First-principles data

formula  space group  case  theory  computed energy band gap [eV]  lab value
Pd3AuSn6  R-3m  (11-20) face, 8.8 Å thick film  DFT (r2SCAN)  0.00  -
MnCo5  P4/mmm  -  HSE03  0.00  -
HgZn4S4Se  Imm2  -  HSEsol  2.03  -
ScZr5N6  C2/m  (010) face, 14.5 Å thick film  hybrid DFT (HSE06)  0.00  -
GeAs2Te4  R-3m  nanosheet, 1-layer-thick film  DFT (LDA)  0.50  -
Cs2CdAsH  P21/m  -  DFT (PBEsol)  1.42  -
K3H2Cl  P-3m1  -  HISS  5.26  -
corundum-type Ti2O3  R-3c  -  DFT (PBEsol)  0.00  band gap = 0.2 eV (corundum, optical conductivity)